DFT results

* SrPbZr2O6 [Pmm2]: MACE-MPA-0+D3(BJ) (machine-learned potential) (remark: without LO-TO splitting) highest optical phonon frequency at Γ 742 1/cm
* trigonal SnSi5C6 [#156], +2.25% biaxial strain parallel to (0001): GGA-PBE (remark: doubtful) E_strain 16.99 meV per atom
* monoclinic HfSnS3Se [#8]: PBE+D3(BJ) volume 23.1 Å³ per atom
* tetragonal BaSrRu2O6 [#123], -3% biaxial strain parallel to (001): SevenNet-l3i5 (machine-learned potential) E_strain 20.10 meV per atom, mean in-plane normal stress in the tension-positive convention -8.212 GPa
* orthorhombic AlGa [#62]: PET-OMAD-S (machine-learned potential) volume 17.7 Å³ per atom
* SnHfSi2Se8 [Pmmm]: HSE calculated bandgap 0.00 eV
* monoclinic Li4AgF5 [#12]: GGA-PBEsol wavenumber of the lowest-lying optical phonon at the Brillouin zone centre (negative if imaginary) 61.46 1/cm
* V3PdHg8 [P4/mmm]: GGA-PBEsol spin polarization ratio near the Fermi energy 32.27 %, largest local magnetic moment (spin contribution) 2.604 Bohr magnetons
* cubic PdSi [#221]: GGA-PBE N(E) within ~0.2 eV of E_F 0.378 states/eV per atom, average Fermi velocity 8.578 10⁵ m/s, G_Hill 24.52 GPa, E_Hill 69.78 GPa, ΔE relative to P213 104.7 meV per atom, Hill-averaged Poisson ratio 0.423
* AgGaSSe, nanosheet: DFT-LDA N(E) within ~0.2 eV of E_F 0.635 states/eV per atom, mean in-plane stiffness (2D Young's modulus) 20.11 N/m
* trigonal WTeMoO9 [#156]: PET-OMat-S (machine-learned potential) volume 14.0 Å³ per atom
* rhombohedral HfZrO4 [#166]: GGA-PBE calculated smallest direct gap 3.552 eV
* rhombohedral ScIn2AlO6 [#146]: GGA-PBE effective mass of electrons 0.32 m₀
* tetragonal BiOCl [#129]: PBE+D3(BJ) volume 18.6 Å³ per atom; vs lab value: volume = 18.52 Å³/atom (diffraction)
* hexagonal GeSiO4 [#187]: PW91 (remark: doubtful) harmonic mean of the directional hole effective masses 2.453 m₀
* AlBP2 [P-6m2]: rev-vdW-DF2 volume 20.4 Å³ per atom
* Al2PAs [P-4m2], on the lattice of Ga2PAs: GGA-PBEsol G_Hill 42.56 GPa, E_Hill 109.3 GPa, c11 150.4 GPa, c12 37.93 GPa, c13 65.45 GPa
* TiMoTe4, nanosheet, keeping the WMoTe4 lattice: GGA-PBEsol work function φ 4.94 eV
* rhombohedral MgGeN2 [#160]: PBE+D3(BJ) calculated bandgap 0.27 eV; vs lab value: MgGeN2 (Pna21): band gap = 4.28 eV (film, optical transmittance)
* trigonal CuIn2 [#164], under an applied pressure of 4 GPa: PBE+D3(BJ) volume 19.3 Å³ per atom
* AlGa5Se6, nanosheet, under an in-plane biaxial strain of -0.75%: HSE06@PBE (remark: doubtful) ionization energy 6.27 eV
* CoCrS2Cl2, nanosheet: PBEsol+U (remark: doubtful) work function φ 6.13 eV
* AlBAs2, nanosheet: GGA-PBEsol calculated bandgap 1.42 eV
* rhombohedral Co3NiSi8 [#166], +3% biaxial strain parallel to (0001): PW91 N(E) within ~0.4 eV of E_F 0.315 states/eV per atom
* HfSi2O6 [C222], +2% uniaxial strain along [010], other dimensions held: GGA-PBE calculated bandgap 4.83 eV
* monoclinic BiS2 [#12], uniaxial [100] strain of +1.6%: GGA-PBE (remark: doubtful) harmonic mean of the directional hole effective masses 0.395 m₀
* Mo3S4Se2, sheet: PW91 (remark: doubtful) conduction band minimum below the vacuum level 4.43 eV
* monoclinic Ti2IrRuSi4 [#6]: GGA-PBE (remark: doubtful: it includes the strain energy of another functional's geometry) formation energy -0.52 eV per atom
* K3ClBr2 [P-6m2], on the lattice of Tl3ClBr2: HSE06@PBE calculated smallest direct gap 5.566 eV
* monoclinic Sn2GeSiO8 [#12]: HSE06@PBE calculated bandgap 3.58 eV
* RuCu2Al6 [I4/mmm], at 3 GPa: vdW-DF-cx volume 16.1 Å³ per atom
* CdHgSSe [Pmm2]: r²SCAN calculated smallest direct gap 0.312 eV